DFT results

Co2Ag2AlAs in P3m1, +4.5% uniaxial strain along [0001], other dimensions held by optB86b-vdW (remark: doubtful) → highest spin magnetic moment among all atomic sites 0.000 Bohr magnetons
La2FeAlO6 in Fm-3m by DFT-PBEsol → highest spin magnetic moment among all atomic sites 0.875 Bohr magnetons
In2Cu in Fm-3m by DFT (LDA) → electronic density of states near the Fermi level (within about 0.2 eV) 0.322 states/eV per atom, mean Fermi velocity ⟨v_F⟩ 12.93 10⁵ m/s
BN in Fm-3m by optB88-vdW → ΔE (vs. P63/mmc phase) 1772 meV/atom
Ti3Cr2N5 in C2/m, under biaxial strain of +1.6% in the (010) plane by DFT-PBE → total magnetic moment per atom 0.4 μB/atom
Pb4SnSe5 in I4/mmm, ε_biax = +2% in the (001) plane, all other strains zero by DFT-PBE (remark: doubtful: the gap is so narrow that the bands may be inverted) → hole effective mass m_h* harmonically averaged over directions 0.145 m_0
WMoSe2Te2 in P3m1, under biaxial strain of +1.5% in the (0001) plane by DFT (LDA) → calculated lowest direct bandgap 1.030 eV
YScIn2N4 in P-1 by mBJ → effective mass of electrons 0.21 m_0
ordered W0.5Mo0.5O3 in Amm2, pressurized to 6 GPa by DFT-PBE (remark: doubtful) → hole effective mass m_h* harmonically averaged over directions 1.587 m_0
LiC in Immm, uniaxial [001] strain of -1.5% by PET-MAD-S 1.6 (machine-learned potential) → energy difference ΔE with respect to the unstrained lattice 0.771 meV/atom, tension-positive uniaxial stress -1.353 GPa
ordered PtS1.4Se0.6 in P3m1, uniaxial [1-100] strain of -1.6% by HSE06@PBE (remark: doubtful: the k-points may have missed a band edge, or a crossing of bands) → calculated lowest direct bandgap 1.113 eV
C4Si in R-3m by PET-OMat-S (machine-learned potential) → incompressibility 279 GPa
Ba2CoNiTe4 in P4mm by DFT-PBEsol → total magnetic moment per atom 0.0 μB/atom
zinc-blende Si0.5Ge0.5, under biaxial strain of +1.6% in the (001) plane by DFT-PBEsol → V/N 22 Å^3/atom
WMoS4 in Pmma, at 4 GPa by DFT-HSE06 → calculated lowest direct bandgap 1.900 eV; vs lab value: WMoS4 (alloy, P63/mmc) at ambient pressure: smallest direct gap 1.92 eV (80 K, reflectance)
ordered Ge0.5Si2.5N4 in Pm, ε_biax = +1.6% in the (001) plane, all other strains zero by vdW-DF2 → calculated lowest direct bandgap 4.071 eV
GaAlAs2 in P3m1, +3% biaxial strain in the (0001) plane by GFN1-xTB (tight binding) → V/N 24 Å^3/atom
CoNiCu in P3m1 by EAM (force field) → V/N 11 Å^3/atom
TiSnS2Se2 in C2/m, +2% uniaxial strain along [010] by PBE+D3(BJ) → calculated band-gap energy 0.0 eV
CuPdNiIn in F-43m by DFT-PBE → formation energy -0.2 eV per atom
Li4ScNbN4 in P2/m by DFT-PBEsol → mean Sc-site bond distance (CN = 6) 2.218 Å
Pb2ZnTe3 in P-3m1 by DFT-r2SCAN (remark: doubtful) → electronic density of states near the Fermi level (within about 0.2 eV) 0.032 states/eV per atom
ordered WGe0.25Si1.75 in Pm, under biaxial strain of -0.8% in the (001) plane by DFT-PBE → calculated band-gap energy 0.0 eV
HfPtSe2Te2 in P2/m by DFT-PBEsol (remark: doubtful) → electronic density of states near the Fermi level (within about 0.2 eV) 0.320 states/eV per atom
CrGaS2I2 in Pmm2 by DFT-r2SCAN → highest spin magnetic moment among all atomic sites 2.804 Bohr magnetons
Ga7P4As3 in R3, under biaxial strain of +0.5% in the (0001) plane by DFT-r2SCAN → calculated lowest direct bandgap 1.746 eV
Fe3Co2Pt in P-3m1 by DFT-PBE → total magnetic moment per atom 2.1 μB/atom
BaCrO3 in P-3m1 by PBE+U → V/N 13 Å^3/atom
3C-germanium carbide by PBE+D3(BJ) (remark: without LO-TO splitting) → highest Γ-point phonon frequency 659 cm-1
HfNb3N4 in R-3m by PET-MAD-S 1.6 (machine-learned potential) → C44 163.7 GPa
Ti2MoN3 in P-3m1 by DFT (LDA) → electronic density of states near the Fermi level (within about 0.2 eV) 0.507 states/eV per atom
MgMnSe2 in P-4m2, pressurized to 0.5 GPa by DFT-PBE → total magnetic moment per atom 0.0 μB/atom